Computed values

Co₃ReHf₂ [P6₃/mmc]; r²SCAN; ρ: 13.78 g/cm³; energy relative to competing phases: 42 meV atom⁻¹; cohesive energy E_c: 6.03 eV atom⁻¹; density of states at the Fermi energy: 0.77 per eV per atom
BaKPS₄ [Pnma]; HSE06; theoretical direct band gap: 3.45 eV
quaternary Heusler AlCoFeV [F4̄3m]; r²SCAN; formation energy per atom: -0.34 eV atom⁻¹
Tl₂Fe(SO₄)₂·6H₂O [P2₁/c]; r2SCAN+U; formation energy per atom: -1.30 eV atom⁻¹
NaRbS [P4/nmm]; r2SCAN+rVV10; average volume per atom: 27.2 Å^3/atom [lab value: volume = 27.78 Å³/atom (diffraction)]
stannite InZn₂CuS₄; HSE06; theoretical direct band gap: 2.05 eV
double perovskite MoCaBa₂O₆; r²SCAN; magnetization M: 0.00 μ_B/atom
Ni5Ir [C2/m]; r²SCAN; largest atomic magnetic moment: 0.91 μB; μ_0M_s: 0.83 T; absolute DOS spin polarization at E_F: 71 %; E(lowest non-FM order) − E(FM): 54 meV per magnetic atom
Pd₃Co₁₃ [Amm2]; r²SCAN; G: 80 GPa; modulus of elasticity: 212 GPa
Cd₂OS [Pna2₁], light: lamp, lifetime: 1, gap: HSE06, bands: semilocal; HSE06, with r2SCAN's spin-orbit correction; theoretical bandgap of the PV cell absorber: 1.63 eV
rock-salt MgS; G0W0 from HSE06; minimum direct G0W0 band gap (HSE06 starting point): 5.84 eV; G0W0 offset of the lowest direct gap above the band gap (HSE06 starting point): 0.88 eV
Li2Sn(OH)6 [P21/c]; r²SCAN; magnetization M: 0.00 μ_B/atom
Heusler Pd2TiAl [Fm-3m]; r²SCAN; magnetization M: 0.00 μ_B/atom
rock-salt ScSb(100) slab [Fm3̄m]; r²SCAN; WF: 4.28 eV
V₂LiNaO₆ [C2/c]; r²SCAN; formation energy per atom: -2.52 eV atom⁻¹
Sb₂TeI [R3̄m]; r2SCAN+rVV10; ρ: 5.76 g/cm³; energy relative to competing phases: 25 meV atom⁻¹; cohesive energy E_c: 2.56 eV atom⁻¹
In₃CuCa₂(001) slab [Cm]; r²SCAN; surface formation energy: 0.66 J m-2
IrGe₂(111) slab [Fm3̄m]; r²SCAN; WF: 4.77 eV
CaCrF5 [C2/c]; r2SCAN+U; magnetization M: 0.00 μ_B/atom
chalcopyrite MgSiAs₂ [I4̄2d]; r2SCAN+rVV10; magnetization M: 0.00 μ_B/atom
AlO(OH) [Cmc21]; r2SCAN+rVV10; magnetization M: 0.00 μ_B/atom
AgAl5S8 [F-43m]; HSE06 with spin-orbit coupling; ΔE_g (smallest vertical gap minus band gap, HSE06 with SOC): 0.01 eV; HSE06 band gap reduction due to spin-orbit coupling: 0.01 eV
InMg₂CuSe₄ [I4̄2m]; r²SCAN; magnetization M: 0.00 μ_B/atom
VMg₂O₃ [P3̄m1]; r2SCAN+U+rVV10; formation energy per atom: -2.75 eV atom⁻¹
Ti₃Cu₃S₈ [R3̄m]; r²SCAN; mean Li half-cell voltage on discharge to 0.05 V: 1.37 V; gravimetric Li capacity (0.05 V lower cut-off): 726 mAh/g; volume change on Li uptake down to 0.05 V: 83 %
cubic CdSe [F4̄3m]; r2SCAN+rVV10; ρ: 5.59 g/cm³; energy relative to competing phases: -379 meV atom⁻¹; cohesive energy E_c: 2.73 eV atom⁻¹ [lab value: density = 5.74 g/cm³ (zincblende, 300 K); CdSe (P63mc): cohesive energy = 2.51 eV per atom (heats of formation)]
ReSrO₄ [I4₁/a]; r²SCAN; formation energy per atom: -2.37 eV atom⁻¹
Ca₂H₃Cl(0001) slab [P3̄m1]; r²SCAN; surface formation energy: 0.53 J m-2
ScBa₂SbO₆ [Fm3̄m]; r2SCAN+rVV10; formation energy per atom: -3.04 eV atom⁻¹
double perovskite MnNiNd₂O₆; r2SCAN+U; average volume per atom: 11.4 Å^3/atom
NiGeO2 [P21]; r2SCAN+U; G: 26 GPa; modulus of elasticity: 68 GPa
Ga₂CuSc₃(101̄0) slab [P3̄m1]; r²SCAN; WF: 3.54 eV